Simulation summary

1. rhombohedral ordered Hg0.5Zn0.5Se in R3m, no. 160, +2.4% biaxial strain in the (11-20) plane, other dimensions held: PBE strain energy 9.463 meV/atom, ⟨σ∥⟩ (tension positive) 2.464 GPa
2. tetragonal TiVO4 in I-4m2, no. 119, started as I-4m2: PBE formation enthalpy -2.66 eV per atom
3. orthorhombic HgZnPI in Pmm2, no. 25, -2% biaxial strain in the (001) plane: mBJ computed energy band gap 1.98 eV
4. cubic LiH in Fm-3m, no. 225: AM05 volume 8.1 A^3/atom [observed: volume = 8.16 Å³/atom (diffraction)]
5. SnPt2S2Te3Se, isolated sheet, +2.4% uniaxial strain along a shortest lattice vector: r2SCAN computed energy band gap 1.39 eV
6. SnSO4, isolated sheet: HSE06@PBE VBM depth below vacuum 8.73 eV
7. Tb4V2C in Fd-3m: PBE a-axis lattice constant 13.66 Å
8. trirutile-type MgTa2O6, +3.6% uniaxial strain along [001], other dimensions held: PBEsol direction-averaged hole mass mh (harmonic mean) 1.910 mₑ, strain energy 16.41 meV/atom, applied uniaxial stress (σ > 0 for tension) 12.77 GPa
9. Na2NiSbF7 in Imma: r2SCAN magnetic moment per atom 0.00 μB per atom
10. C15 ScAl2, at 5 GPa: PET-OMAD-S (machine-learned potential) lowest optical phonon frequency at Γ (imaginary shown as negative) 151.4 cm⁻¹
11. monoclinic BaSrIn2O5 in Cc, no. 9, +1% uniaxial strain along [100]: r2SCAN me* 0.30 mₑ
12. tetragonal LaNbO4 in P-4m2, no. 115: r2SCAN (remark: doubtful) me* 0.73 mₑ
13. hexagonal ordered La5Ge1.5Si1.5 in P-62m, no. 189: PBE formation enthalpy -0.62 eV per atom
14. BC8 C, -2.4% biaxial strain in the (110) plane: r2SCAN computed direct band gap 2.469 eV [observed: unstrained C (diamond, Fd-3m): smallest direct gap = 7.4 eV (single crystal, 300 K, type IIa, optical)]
15. orthorhombic Sr2BiTaO6 in Amm2, no. 38: SevenNet-0 (machine-learned potential) (remark: without LO-TO splitting) maximum zone-center phonon frequency (no LO-TO splitting) 803 cm⁻¹
16. hexagonal Ni2Ge in P63/mmc, no. 194, at 3 GPa: LAK electronic density of states near the Fermi level (within about 0.2 eV) 0.554 states/eV per atom